Computed values

Q: What does DFT (PBE) give for Fe4GeSi3 in R3, no. 146 (+3% isotropic strain within the (0001) plane)?
A: The magnetic moment per atom is 0.49 Bohr magnetons per atom.

Task: estimate the DFT (PBE) result for Zr3Mn2Ni6 in Pmmn.
Answer: magnetic moment per atom 0.00 Bohr magnetons per atom

Q: What does DFT (PBE) give for Y12Fe6Pb in Im-3, no. 204?
A: The magnetic moment per atom is 0.31 Bohr magnetons per atom.

Task: estimate the DFT (PBE) result for C15 LuFe2 (spin-polarized, FM).
Answer: magnetic moment per atom 1.03 Bohr magnetons per atom
Experimentally, LuFe2 (Fd-3m) has a saturation moment per atom of 1 μB (upper end of the range 2.85-3.00 quoted from two earlier measurements).

Task: estimate the DFT-LDA result for VSnS4 in P3m1, no. 156 (-1% isotropic strain within the (0001) plane).
Answer: magnetic moment per atom 0.17 Bohr magnetons per atom

Q: What does DFT-LDA give for MnFeNi2P2 in Pmn21, no. 31 (under uniaxial strain of +2% in the [100] direction)?
A: The magnetic moment per atom is 0.55 Bohr magnetons per atom.

Q: What does DFT (r2SCAN) give for V3MoO6 in R3, no. 146 (+0.8% isotropic strain within the (0001) plane) (remark: doubtful)?
A: The magnetic moment per atom is 0.30 Bohr magnetons per atom.

Q: What does DFT (PBE) give for MnFeNi6 in P4/mmm, no. 123?
A: The magnetic moment per atom is 1.24 Bohr magnetons per atom.